Simulation summary

We ran PBE0 on cubic GeTe [Fm-3m] and found that its computed smallest direct gap is 0.958 eV. We ran PBE+D3(BJ) on TiSnS4 [P-3m1] (under biaxial strain of +2.4% in the (0001) plane) and found that its lowest optical phonon at the zone centre (negative if imaginary) is 27.46 cm⁻¹. When MgSiO3 [R3c] is calculated with PBE, the elastic constant C13 is 98.87 GPa, the elastic constant C33 is 359.7 GPa, the elastic constant C44 is 126.0 GPa, the Poisson's ratio (Hill average) is 0.235, the longitudinal speed of sound in a polycrystal is 10.14 km/s and the transverse speed of sound in a polycrystal is 5.968 km/s. Experimentally, MgSiO3 (orthorhombic) has a Poisson's ratio of 0.216 (single crystal, 298 K, Hill average from single-crystal elastic constants, Brillouin scattering). Experimentally, MgSiO3 (perovskite, Pnma) has a longitudinal speed of sound of 10.86 km/s (298 K, ultrasonic) and a transverse speed of sound of 6.69 km/s (298 K). We ran PBEsol on Bi2TiAlO6 [Amm2] and found that its density is 8.262 g/cm³, its mean distance to the nearest neighbour is 1.958 Å, its lattice constant a is 7.731 Å, its lattice constant b is 5.479 Å, its lattice constant c is 5.587 Å and its mean distance from the Ti site to its 4 nearest neighbours is 1.953 Å. We ran PBE on BiMn2SbO6 [R3] (alternating spin-up and spin-down (0001) planes) and found that its largest spin moment on one atom is 4.168 μB and its energy relative to the ferromagnetic start is 102.4 meV per Mn atom. When Hg2BeSeTe2 [I-4m2] is calculated with SevenNet-l3i5 (machine-learned potential) (remark: without LO-TO splitting), the highest zone-center phonon is 415 cm⁻¹. We ran SCAN on SnGe2Si3N8 [Pm] (P = 10 GPa) (remark: doubtful) and found that its hole mass (harmonic mean over directions) is 2.338 m_e. When Ni2InBi [Pmn21] is calculated with PBEsol, the longest distance from Ni to its first shell of neighbours is 2.924 Å. We ran MACE-MPA-0 (machine-learned potential) on LiAgTa2O6 [R3] (-1% biaxial strain in the (0001) plane) and found that its energy relative to the unstrained cell is 1.738 meV/atom and its mean in-plane stress, positive in tension is -2.396 GPa. When Y2ZnP2Br2 [R3m] (in the Y2CdP2Br2 lattice) is calculated with PBE (remark: doubtful: the gap is so narrow that the bands may be inverted), the electron effective mass is 0.22 electron masses. We ran r2SCAN on VC [P-6m2] (+2% biaxial strain in the (0001) plane) and found that its lowest optical phonon at the zone centre (negative if imaginary) is 418.2 cm⁻¹. When potassium chloropalladite [P4/mmm] ((100) plane strained biaxially by +3.6%, remaining dimensions unchanged) is calculated with PBEsol (remark: doubtful), the hole mass (harmonic mean over directions) is 5.857 m_e. We ran PBEsol on tetragonal hafnium(IV) oxide (under biaxial strain of -1.5% in the (001) plane) and found that its computed smallest direct gap is 4.664 eV. Measurements on unstrained HfO2 (monoclinic, P21/c) find a smallest direct gap of 5.61 eV (powder, 300 K, diffuse reflectance). We ran r2SCAN+D3(BJ) on Al3B3N4P2 [Amm2] (remark: doubtful: it includes the strain energy of another functional's geometry) and found that its formation energy is -0.34 eV per atom. We ran r2SCAN on hcp elemental ruthenium [P63/mmc] ((0001) plane strained biaxially by +2.25%, remaining dimensions unchanged) and found that its mean distance to the nearest neighbour is 2.667 Å, its shortest distance from Ru to its first shell of neighbours is 2.667 Å and its longest distance from Ru to its first shell of neighbours is 2.766 Å. We ran HSE06@PBE on Pb6SeTe5 [C2/m] (+2.4% biaxial strain in the (100) plane) and found that its computed band gap is 0.85 eV.